compound  space group  method  remark  result  measured
CoCsO₂  Pnma  r2SCAN+U  -  largest atomic moment 2.71 μB; magnetisation 0.00 T; lead of parallel spins over the best other order -356 meV per magnetic atom  CoCsO2 (Cmce): ordered moment 2.628 μB (for Co, 300 K, neutron powder diffraction)
CrBiSiO₅  C2/c  PBEsol  -  largest atomic moment 2.18 μB; magnetisation 0.00 T; lead of parallel spins over the best other order -29 meV per magnetic atom  -
CeIBr₂  Cmcm  r2SCAN+U  the magnetic order is undecided  largest atomic moment 1.01 μB; magnetisation 0.08 T; lead of parallel spins over the best other order 0.0 meV per magnetic atom  -
Cr₃Li₅O₈  F222  r2SCAN+U  -  largest atomic moment 2.11 μB; magnetisation 0.61 T; size of the spin polarisation at Fermi level 100 %; lead of parallel spins over the best other order 5 meV per magnetic atom  -
ReTiPb₂O₆  C2/m  r2SCAN+U  -  largest atomic moment 1.25 μB; magnetisation 0.00 T; lead of parallel spins over the best other order -139 meV per magnetic atom  -
CoLiSeS  I2₁2₁2₁  r2SCAN  -  largest atomic moment 2.11 μB; magnetisation 0.00 T; size of the spin polarisation at Fermi level 0.0 %; lead of parallel spins over the best other order -118.1 meV per magnetic atom  -
LiCu3O4  Pm-3n  r2SCAN  the magnetic order is undecided  largest atomic moment 0.27 μB; magnetisation 0.00 T; size of the spin polarisation at Fermi level 0.0 %; lead of parallel spins over the best other order -3 meV per magnetic atom  -
VMgS₂  R3̄m  HSE06  -  largest atomic moment 2.45 μB; magnetisation 0.00 T; lead of parallel spins over the best other order -83 meV per magnetic atom  -
antifluorite CoLi₆O₄  -  r2SCAN  the magnetic order is undecided  largest atomic moment 2.39 μB; magnetisation 0.36 T  -
CrInBr₃  P2₁/c  r2SCAN+rVV10  -  largest atomic moment 3.51 μB; magnetisation 0.00 T; lead of parallel spins over the best other order -4 meV per magnetic atom  -
CeB₂C₂  I4/mcm  r2SCAN  the magnetic order is undecided  largest atomic moment 0.87 μB; magnetisation 0.21 T; size of the spin polarisation at Fermi level 57 %; lead of parallel spins over the best other order 1 meV per magnetic atom  CeB2C2 (P4/mbm): ordered moment 1.5 μB (for Ce, 4.7 K, neutron powder diffraction)
Ti₂LiCl₆  C2  r2SCAN+U+rVV10  -  largest atomic moment 1.41 μB; magnetisation 0.00 T; lead of parallel spins over the best other order -2.9 meV per magnetic atom  -
MoCrH₂Cl₄  P4/m  r2SCAN+U  -  largest atomic moment 2.31 μB; magnetisation 0.00 T; lead of parallel spins over the best other order -48 meV per magnetic atom  -
AlCe₂Si₃  Imm2  r2SCAN  -  largest atomic moment 0.94 μB; magnetisation 0.00 T; size of the spin polarisation at Fermi level 0.0 %; lead of parallel spins over the best other order -10 meV per magnetic atom  -
KCrTe2  R-3m  r2SCAN  the magnetic order is undecided  largest atomic moment 3.26 μB; magnetisation 0.29 T; lead of parallel spins over the best other order 0.2 meV per magnetic atom  -
Cu4O3  I41/amd  PBE  -  largest atomic moment 0.41 μB; magnetisation 0.00 T; size of the spin polarisation at Fermi level 0.0 %; lead of parallel spins over the best other order -6 meV per magnetic atom  ordered moment 0.46 μB (for Cu, on Cu²⁺, the only magnetic site, by neutron diffraction, on a natural single crystal)